Task: estimate the PET-MAD-S 1.6 (machine-learned potential) result for a nanosheet of SnSSe.
Answer: lowest optical phonon at the zone centre (negative if imaginary) -99.43 cm⁻¹

Q: What does DFT (PBEsol) give for Ta2W3Ge5Si5 (#8) (-2.4% axial strain in the [010] direction)?
A: The volume is 14 Å³/atom.

Task: estimate the HSE06@PBE result for chalcopyrite magnesium silicon nitride (#122) (at 7.5 gigapascals).
Answer: calculated band gap 4.8 eV
Experiment gives MgSiN2 (wurtzite-type superstructure, orthorhombic, Pna21) at ambient pressure a band gap of 5.6 eV (powder, X-ray absorption and emission spectroscopy).

Q: What does DFT (PBE) give for ReSSe (#186)?
A: The calculated band gap is 0.0 eV.
As measured, ReSSe (alloy, P-1) has an optical gap of 1.39 eV (exciton peak in optical absorption).

Task: estimate the PET-OMat-S (machine-learned potential) result for Co3Ag3Sn2 (Pmm2).
Answer: lowest optical phonon at the zone centre (negative if imaginary) 32.81 cm⁻¹

Q: What does DFT (PBE) give for BaSrHfZrO6 (#216)?
A: The volume is 15 Å³/atom.

Q: What does r2SCAN+D3(BJ) give for TiSn2SSe5 (#156) (+1.5% axial strain in the [11-20] direction)?
A: The energy relative to the unstrained cell is 1.738 meV/atom and the uniaxial stress, positive in tension is 1.570 GPa.

Q: What does revPBE give for Bi2TaNbO8 (#6) (uniaxially strained by +3% along [100], zero transverse strain)?
A: The calculated band gap is 2.2 eV.